Bi2SeS2 (Pnma): theory against experiment

Lattice thermal conductivity at 300 K: expt.: 0.72 W/(m K) (thermal conductivity, polycrystal, 98% dense, 295 K, less the electrons' part, laser flash) | calculated: Boltzmann equation in r²SCAN+rVV10 1.21 W/(m K); Slack's formula on rev-vdW-DF2's elastic constants 1 W/(m K)